Simulation summary

Sr₃BiN (strontium bismuth nitride) [Pm3̄m, #221] by HSE06 → computed least direct gap 0.92 eV, computed band gap with spin-orbit coupling 0.58 eV, computed least direct gap with spin-orbit coupling 0.58 eV; vs experimental value: band gap = 0.89 eV (powder, diffuse reflectance)
AgSn2Sb [R-3m] by r²SCAN+rVV10 → colour CIELAB (L*) 92, colour CIELAB (a*) 0.00, colour CIELAB (b*) -1, colour CIELAB (C*) 1